Q: What does PBE+D4 give for wurtzite GaAs (P63mc)?
A: The mean atomic volume is 23 Å³/atom.
Experiment gives GaAs (F-43m) a volume of 22.59 Å³/atom (diffraction).

Q: What does EAM (force field) give for intermetallic NiCuAl2 (P2/m) (ε_biax = +1% in the (001) plane) (remark: doubtful: it relaxed to a cell whose proportions differ from the given one's by over 8%)?
A: The mean atomic volume is 14 Å³/atom.

Q: What does MACE-MPA-0 (machine-learned potential) give for Pb2Si3C3Sn2 (R3m)?
A: The mean atomic volume is 21 Å³/atom.

Q: What does PBE+U give for the nickel lead oxide Ni4PbO8 (R-3m)?
A: The mean atomic volume is 13 Å³/atom.

Q: What does DFT (PBEsol) give for the yttrium ytterbium aluminum oxide YYbAl2O6 (P-3m1)?
A: The mean atomic volume is 11 Å³/atom.

Q: What does rev-vdW-DF2 give for the tin zinc sulfide SnZnS2 (P4mm)?
A: The mean atomic volume is 22 Å³/atom.

Task: estimate the revPBE result for Si4Ge3C (P-43m) (ε_biax = +3% in the (001) plane).
Answer: mean atomic volume 20 Å³/atom

Task: estimate the r2SCAN meta-GGA result for tetragonal perovskite CsAgF3.
Answer: mean atomic volume 17 Å³/atom
Measurements on it find a volume of 17.94 Å³/atom (diffraction).

Task: estimate the DFT (PBE) result for intermetallic AgInCuSn (Pm) (at 6 GPa).
Answer: mean atomic volume 19 Å³/atom

Q: What does GFN1-xTB (tight binding) give for β-Ga2O3 (C2/m) (+1% biaxial strain in the (100) plane)?
A: The mean atomic volume is 11 Å³/atom.
Experimentally, unstrained Ga2O3 (C2/m) has a volume of 10.44 Å³/atom (273 K, diffraction).

Task: estimate the DFT (PBE) result for O3-NaRhO2 (R-3m).
Answer: mean atomic volume 11 Å³/atom
When NaRhO2 (R-3m) is measured, the volume is 10.75 Å³/atom (diffraction).

Q: What does r2SCAN+rVV10 give for LiYPCl (R3m) (ε_biax = +1.5% in the (0001) plane)?
A: The mean atomic volume is 23 Å³/atom.

Q: What does PET-OMAD-S (machine-learned potential) give for the zirconium chromium antimonide Zr10CrSb5 (I422) (ε_[110] = -1%, uniaxial)?
A: The mean atomic volume is 21 Å³/atom.

Q: What does DFT (PBE) give for the titanium manganese gallium carbide Ti2Mn2GaC3 (P6_3/mmc)?
A: The mean atomic volume is 11 Å³/atom.

Task: estimate the r2SCAN meta-GGA result for Sn2CSi5 (Cmm2) (-0.75% uniaxial strain along [010]).
Answer: mean atomic volume 20 Å³/atom

Q: What does DFT (PBEsol) give for Zn2GeHfO6 (R3) (ε_biax = +1.6% in the (0001) plane)?
A: The mean atomic volume is 11 Å³/atom.

Task: estimate the DFT-LDA result for α-MoO3 (Pnma) (+1% uniaxial strain along [100]).
Answer: mean atomic volume 12 Å³/atom
Experiment gives unstrained MoO3 (Pnma) a volume of 12.69 Å³/atom (diffraction).

Q: What does MACE-MPA-0 (machine-learned potential) give for intermetallic RhCuAl (Fmmm)?
A: The mean atomic volume is 14 Å³/atom.

Q: What does CHGNet 0.3.0 (machine-learned potential) give for intermetallic CuInAl (Amm2) (remark: doubtful: it relaxed to a cell whose proportions differ from the given one's by over 8%)?
A: The mean atomic volume is 18 Å³/atom.

Q: What does r2SCAN meta-GGA give for the hafnium vanadium carbide HfV4C3 (P6_3/mmc) (ε_[0001] = +1%, uniaxial)?
A: The mean atomic volume is 11 Å³/atom.

Task: estimate the DFT (PBEsol) result for TiSiN2O (Cc) (+2.4% biaxial strain in the (010) plane).
Answer: mean atomic volume 14 Å³/atom

Task: estimate the PBE+D3(BJ) result for BiSbSeTe2 (Cm).
Answer: mean atomic volume 31 Å³/atom

Task: estimate the PET-OMat-S (machine-learned potential) result for InBN2 (P3m1).
Answer: mean atomic volume 11 Å³/atom

Task: estimate the PET-OMat-S (machine-learned potential) result for the chromium osmium oxide CrOsO6 (P4/mbm).
Answer: mean atomic volume 13 Å³/atom